Simulation summary

Within r2SCAN linear response, F3 Fe1 K1 (Cmmm) is found to have a spin-wave bandwidth (linear response) of 36 meV.

Gd2 Rb1 S2 Sb1 (P6₃/mmc) was studied in DFT (PBE), where its highest magnetic moment on any atom equals 6.87 μB, its Js equals 0.00 T and its energy by which FM order is favored over the best competing order equals -9 meV per magnetic atom.

Within DFT (PBE), Ce2 Co6 Lu1 (P3̄m1) (no spin) is found to have a D_calc of 10.19 g cm⁻³, a cohesive energy of the solid of 5.01 eV atom⁻¹ and a DOS(EF) of 1.51 per eV per atom.

Ca1 Ge1 Ir1 O5 (C2/c) was studied in r2SCAN meta-GGA, where its atomic volume equals 12.1 Å3/atom.

B6 Nb1 V1 Zr1 (P6mm) was studied in DFT (PBE), where its computed VBM–CBM gap equals 0.00 eV.

Within r2SCAN+U+rVV10, RbFeCl3 (C2/c) is found to have a net spin moment of 0.00 μB per atom.

Within HSE06 hybrid DFT, Cl2 F4 Ir1 (P1̄) is found to have a computed VBM–CBM gap of 2.03 eV.

Ga1 Na3 P2 (Ibam) was studied in r2SCAN+rVV10, where its net spin moment equals 0.00 μB per atom.

Experiment gives Na2SeO4 (Fddd) a volume of 13.94 Å³/atom (diffraction). Na2SeO4 (Fddd) was studied in DFT (PBE), where its atomic volume equals 14.6 Å3/atom.

NaH₂BCO₅ (P2₁) was studied in DD-r2SCANH, where its lowest direct band-to-band transition energy minus band gap in DD-r2SCANH equals 0.18 eV.

Within r2SCAN+rVV10, LiFeScS3 (P6322) is found to have a highest magnetic moment on any atom of 3.41 μB, a Js of 0.00 T and an energy by which FM order is favored over the best competing order of -124 meV per magnetic atom.

As measured, O2 Si1 (P3221) has a volume of 12.57 Å³/atom (diffraction). Within DFT (PBE), O2 Si1 (I4̄) is found to have an atomic volume of 22.9 Å3/atom.

La2 O3 S2 V2 (I4/mmm) was studied in r2SCAN meta-GGA, where its computed VBM–CBM gap equals 0.30 eV.

Fe3VO6 (P-1) was studied in r2SCAN+U, where its atomic volume equals 11.1 Å3/atom.

Within HSE06 hybrid DFT, NbI2Br2 (P-1) is found to have a computed VBM–CBM gap of 1.47 eV.

Within HSE06 hybrid DFT, Cs2PoF6 (P-3m1) is found to have a net spin moment of 0.00 μB per atom.

Within r2SCAN meta-GGA, Fe1 Na1 O5 S1 (C2/c) is found to have a highest magnetic moment on any atom of 3.61 μB, a Js of 0.00 T and an energy by which FM order is favored over the best competing order of -250 meV per magnetic atom.

As2 Ge3 O12 Sr1 (P3̄) was studied in HSE06 hybrid DFT, where its computed minimum direct band gap equals 4.23 eV and its D_calc equals 5.53 g cm⁻³.

Within r2SCAN meta-GGA, Mn2 Sb3 V1 (P6₃/mmc) is found to have an enthalpy of formation of -0.23 eV atom⁻¹.

Li1 Mg1 N2 Sr1 (P3m1) was studied in r2SCAN+rVV10, where its highest magnetic moment on any atom equals 0.61 μB, its Js equals 0.17 T, its absolute DOS spin polarization at EF equals 100 % and its energy by which FM order is favored over the best competing order equals 27 meV per magnetic atom.

Within r2SCAN meta-GGA, Ca1 N2 Si1 (I4̄2d) (metal: Ca) is found to have an onset voltage of reduction relative to calcium of 0.26 V, a specific capacity for the first step of reduction by calcium of 557 mAh/g, a Vox vs. Ca of 1.25 V and a Ca capacity of the first oxidation step of 334 mAh/g.

Within r2SCAN meta-GGA, As1 Mg1 Pd1 (P6₃/mmc) is found to have a net spin moment of 0.00 μB per atom.

Within r2SCAN meta-GGA, F6 Li1 Pt1 (R3̄) is found to have a D_calc of 5.46 g cm⁻³, a decomposition energy (negative if stable) of -24 meV atom⁻¹, a cohesive energy of the solid of 3.45 eV atom⁻¹ and a DOS(EF) of 0.54 per eV per atom.

Within HSE06 hybrid DFT, Ba1 La2 O4 (Cmcm) is found to have a computed minimum direct band gap of 4.06 eV.